DFT results

Within PET-OMAD-S (machine-learned potential), Ti6PdAu in Pm-3 is found to have an atomic volume of 16 Å^3/atom. Within r2SCAN+SOC, MoP in No. 63 is found to have an atomic volume of 14 Å^3/atom. In experiments on MoP (P-6m2), the volume is 14.35 Å³/atom (diffraction). Hg₄SSe₃ in No. 156 was studied in PBEsol (remark: doubtful: two programs disagree under PBEsol), where its atomic volume equals 28 Å^3/atom. Within rMS-RPBEl, Cu₂AgZn in No. 123 is found to have an atomic volume of 14 Å^3/atom. Cd₄SSe₂Te in No. 160 (ε_biax = -1% in the (101̄0) plane) was studied in HSE06, where its atomic volume equals 29 Å^3/atom. SiC in P42/mnm was studied in LDA, where its atomic volume equals 11 Å^3/atom. As measured, SiC (R3m) has a volume of 10.34 Å³/atom (diffraction). Within PET-OMat-S (machine-learned potential), RbAu₂PSe₄ in No. 23 (under an applied pressure of 1.5 GPa) is found to have an atomic volume of 28 Å^3/atom. InB₃P₂Sb₂ in No. 5 was studied in PBEsol, where its atomic volume equals 17 Å^3/atom. Within PBEsol+D3, Ag₂CdSiS₄ in No. 31 (ε_biax = +1.6% in the (010) plane) is found to have an atomic volume of 21 Å^3/atom. AlAs (ε_biax = +1.5% in the (110) plane) was studied in GFN1-xTB (tight binding), where its atomic volume equals 22 Å^3/atom. Experimentally, unstrained AlAs (F-43m) has a volume of 22.67 Å³/atom (diffraction). Within TPSS, AlNb₂W₃ in No. 123 is found to have an atomic volume of 16 Å^3/atom. Mg₃Y₆Al₂In in No. 71 was studied in r2SCAN, where its atomic volume equals 26 Å^3/atom. Within PET-OMAD-S (machine-learned potential), Hf2N2Se in P63/mmc is found to have an atomic volume of 15 Å^3/atom. Within r2SCAN, Nb₂PtCu in No. 12 is found to have an atomic volume of 16 Å^3/atom. Within LDA, SiSe2F5 in C2/m is found to have an atomic volume of 15 Å^3/atom. Within r2SCAN, HgZn₂In₂O₆ in No. 160 is found to have an atomic volume of 14 Å^3/atom.